When La3Ag (space group P63/mmc, No. 194) is calculated with DFT (PBEsol), the mass density is 7.554 g cm⁻³, the average nearest-neighbour interatomic distance is 3.239 Å, the lattice parameter a is 7.157 Å, the c lattice constant is 5.199 Å and the average Ag-site bond length (12 nearest neighbors) is 3.410 Å.
We ran DFT (PBEsol) on NbAs (space group P63/mmc, No. 194) and found that its elastic-constant Debye temperature TD is 448.9 K. Experimentally, NbAs (Weyl semimetal phase, I41md) has a Debye temperature of 450 K (single crystal, calorimetric, thermal relaxation calorimetry).
We ran DFT (PBEsol) on Ru2NiAl3 (space group Pmmm) (+1.5% uniaxial strain along [100]) and found that its density of electronic states g(E) within roughly 0.4 eV on either side of the Fermi level is 0.374 states/eV per atom.
We ran r2SCAN meta-GGA on Ta2Nb4Se15 (space group Cm, No. 8) and found that its ΔEf is -0.6 eV/atom.